A neutral F vacancy (site 3 of 5) in BaAgF5 (P-1) (28-atom cell) was studied in r²SCAN, where its total spin moment per cell equals 1 Bohr magnetons. Within HSE, Ag14SnGe (No. 38) is found to have a density of states within about 0.4 eV of the Fermi energy of 0.255 states/eV per atom. Within HSE, Ba8Au2AgP (P2/m) is found to have a density of states within about 0.4 eV of the Fermi energy of 0.671 states/eV per atom. Within rMGGAC, Sr2Ir2InSi (P4mm) is found to have a density of states within about 0.4 eV of the Fermi energy of 0.433 states/eV per atom. Ga2AlN2As(1 0 0) (No. 44) (6.8 Å slab) was studied in r²SCAN, where its γ_surf equals 0.98 J m-2. BaSeAsPO8 (No. 8) was studied in optB88-vdW, where its conduction-band effective mass equals 0.91 m_0. Within HSE, L21 TiPd2Al(1 1 0) (15.3 Å slab) is found to have an E_vac − EF of 4.26 eV. Within r²SCAN, ThAu2Si2(1 0 0) (No. 139) (8.6 Å slab) is found to have an average nearest-neighbor distance of 2.609 Å, a slab thickness between the outermost nuclei of 6.715 Å and a shortest interatomic distance of 2.338 Å. Within r²SCAN+D3(BJ), As substituting for Se (site 3 of 3) in Ge2SSe3 (Cm) (8.33% As) is found to have a total spin moment per cell of 1 Bohr magnetons and a largest on-site spin moment of 0.435 Bohr magnetons. Sr2Sn(0 0 1) (No. 62) (5.0 Å slab) was studied in GGA-PBEsol, where its ionization energy equals 0.78 eV. Within r²SCAN, Ag2IrCu21 (No. 10) is found to have a density of states within about 0.4 eV of the Fermi energy of 0.323 states/eV per atom and a mixing energy relative to AgCu7 and IrCu7 in the Pmmm structure of 5.475 meV per atom. Within PET-OMAD-S (machine-learned potential), Sb substituting for Sn (site 3 of 3) in TiSn3S4Se4 (Pm) (1 in 6) (remark: doubtful: it includes the strain energy of another functional's geometry) is found to have a substitutional energy of 0.64 eV. Within r²SCAN, Ta16Cu2Au2AlGa3 (No. 97) is found to have a density of states within about 0.4 eV of the Fermi energy of 0.609 states/eV per atom and a mixing energy relative to Ta8CuAuGa2 and Ta8CuAuAl2 in the P422 structure of 5.158 meV per atom. MnNi2(0 0 1) (No. 141) (10.8 Å slab) was studied in r²SCAN, where its E_vac − EF equals 4.65 eV. Neutral H at an interstitial site in ScGe2TaO8 (No. 119) (periodic cell with 24 atoms) was studied in HLE17 (remark: doubtful: differences from other cells or methods may come from unequal k-meshes, smearings or other settings), where its largest on-site spin moment equals 0.773 Bohr magnetons. Sn substituting for Al in In3AlPAs3 (Pm) (1 in 4) was studied in LDA, where its calculated HOMO-LUMO gap equals 0.000 eV. A neutral vacancy on the Mo sublattice (next to 6 Se) in W2Mo2SSe7 (No. 156) (vs. pure elements, 36 atoms/cell) was studied in LDA (remark: doubtful: it includes the strain energy of another functional's geometry), where its energy of formation equals 5.61 eV. A neutral vacancy on the vanadium sublattice in VSbO5 (No. 15) (periodic cell with 28 atoms) was studied in GGA-PBEsol, where its total spin moment per cell equals 3 Bohr magnetons and its largest on-site spin moment equals 0.701 Bohr magnetons. In experiments on Sr2SnO4 (Cmce), the optical gap is 4.6 eV (roughly, at an unstated temperature, by optical absorption). Within TASK, strontium orthostannate (Sr2SnO4) (No. 64) is found to have a calculated max. energy gap near EF of 4.787 eV and a calculated HOMO-LUMO gap of 4.787 eV. Within GGA-PBEsol, Ga4Si2TeSe (No. 82) is found to have a longitudinal sound speed in the polycrystalline material of 4.734 km s⁻¹, a transverse sound velocity vt of the polycrystalline aggregate of 2.652 km s⁻¹ and an elastic Debye temperature θD of 302.4 K. MgZn2Te3(0 1 0) (No. 9) (13.2 Å slab) was studied in GGA-PBEsol, where its γ_surf equals 0.35 J m-2. Within LDA, PdGeS2Te (No. 12) is found to have a conduction-band effective mass of 0.72 m_0. CaMg8Y3 (No. 156) was studied in HSE, where its density of states within about 0.4 eV of the Fermi energy equals 0.726 states/eV per atom. Within HSE, Rb2CdZn2S4(0 1 0) (No. 12) (3.9 Å slab) is found to have a calculated VBM–CBM gap of 3.62 eV. Neutral antisite Zr on the Te sublattice (next to 4 Zr) in a sheet of zirconium tritelluride (ZrTe3) (32-atom supercell, Te-rich conditions) was studied in PET-MAD-S 1.6 (machine-learned potential), where its energy of formation equals 4.87 eV. Within EAM (force field), Pt2AuCu (P63/mmc) is found to have an elastic stiffness c44 of 37.85 GPa, a VRH Poisson's ratio of 0.393, a longitudinal sound speed in the polycrystalline material of 3.849 km s⁻¹, a transverse sound velocity vt of the polycrystalline aggregate of 1.617 km s⁻¹ and an elastic Debye temperature θD of 223.0 K. Neutral antisite Se on the S sublattice (site 1 of 2) in Cd3Zn3S4Se2 (No. 1) (periodic cell with 36 atoms) was studied in r²SCAN+rVV10, where its calculated max. energy gap near EF equals 1.627 eV and its calculated HOMO-LUMO gap equals 1.627 eV. Within HISS, TiVO4(1 0 0) (No. 109) (9.7 Å slab) is found to have a largest on-site spin moment of 1.584 Bohr magnetons. Within HSE, Pt substituting for Cu (next to 3 Ga and 6 La) in LaCuGa (No. 157) (sublattice concentration 1/18) is found to have a substitutional energy of -2.28 eV. Within r²SCAN+SOC, Mg2MnI6 (No. 162) is found to have a largest on-site spin moment of 4.473 Bohr magnetons and a max. abs. orbital moment on a single atom of 0.015 Bohr magnetons. Li4Mg2Sn2SeS7 (No. 1) was studied in GGA-PBEsol, where its mean atomic volume equals 22.6 Å3/atom. Within r²SCAN, NbCo5 (No. 216) is found to have a cell length a of 6.601 Å.